KIr4O8 (I4/m): calculated and measured properties

Volume
- experiment: 12.23 Å³/atom (110 K, diffraction)
- calculated, PBEsol: 11.93 Å³/atom
- calculated, PET-OMAD-S (machine-learned potential): 12.04 Å³/atom
- calculated, PBE: 12.46 Å³/atom
- calculated, r2SCAN: 12.2 Å³/atom
- calculated, MACE-MPA-0 (machine-learned potential): 12.64 Å³/atom

Lattice constant a
- experiment: 10.049 Å (110 K, diffraction)
- calculated, PBE: 10.08 Å

Lattice constant c
- experiment: 3.15 Å (110 K, diffraction)
- calculated, PBE: 3.213 Å